At the HSE06@PBE level, KSnP (P63mc) shows a theoretical minimum direct band gap of 1.376 eV. According to GW (G0W0 from r2SCAN), SbSe2 (C2/m) ((001) in-plane biaxial strain of +2%, no out-of-plane cell relaxation) has a theoretical minimum direct band gap of 1.388 eV. At the r2SCAN level, ordered In0.4Ga0.6P0.8As0.2 (Cm) (external pressure of 2 GPa) shows a theoretical minimum direct band gap of 1.413 eV. Experiment gives NaNbO3 (Pbcm) a smallest direct gap of 4.45 eV (295 K, spectroscopic ellipsometry). According to HSE06, cubic NaNbO3 has a theoretical minimum direct band gap of 3.852 eV. According to HSE06, Sn2TiGe3Se12 (P1) (in the unit cell of Sn2SiGe3Se12) has a theoretical minimum direct band gap of 1.859 eV. Measurements on CuScO2 (3-layer polytype, R-3m) find an optical gap of 3.88 eV (powder, UV-vis absorption spectra). At the WC level, CuScO2 (Fdd2) shows a theoretical minimum direct band gap of 2.357 eV. At the GW (G0W0 from r2SCAN) level, Cd3STe2 (Imm2) shows a theoretical minimum direct band gap of 1.522 eV. At the r2SCAN0 level, vacancy-ordered double perovskite Rb2SeBr6 (Fm-3m) (external pressure of 4 GPa) shows a theoretical minimum direct band gap of 3.380 eV. As measured, unstrained SiC (3C, F-43m) has a smallest direct gap of 6.0 eV (298 K). According to r2SCAN, 36H-SiC (P3m1) ((0001) in-plane biaxial strain of +1%) has a theoretical minimum direct band gap of 3.343 eV. As measured, Bi2GeO5 (orthorhombic, Cmc21) has an optical gap of 3.35 eV (powder, nanostructure, from absorption edge near 370 nm, nanosheet microflowers, UV-vis diffuse reflectance). At the TM level, Bi2GeO5 (Cmc21) shows a theoretical minimum direct band gap of 2.674 eV. At the LDA level, barium strontium magnesium sulfide (Ba2SrMgS4) (P2/m) shows a theoretical minimum direct band gap of 1.908 eV. According to r2SCAN, mercury zinc telluride (Hg3Zn4Te7) (R3m) ((0001) in-plane biaxial strain of -4.5%, no out-of-plane cell relaxation) has a theoretical minimum direct band gap of 0.381 eV. At the rVV10 level, C6H4S4 (P21/c) (external pressure of 4.5 GPa) shows a theoretical minimum direct band gap of 0.867 eV. At the r2SCAN0 level, BeZn2Se2Te (P3m1) shows a theoretical minimum direct band gap of 2.663 eV. At the BLYP level, LaAgSeTe (R-3m) shows a theoretical minimum direct band gap of 1.415 eV. At the r2SCAN+SOC level, cesium thorium iodide (Cs2ThI6) (Fm-3m) shows a theoretical minimum direct band gap of 3.202 eV.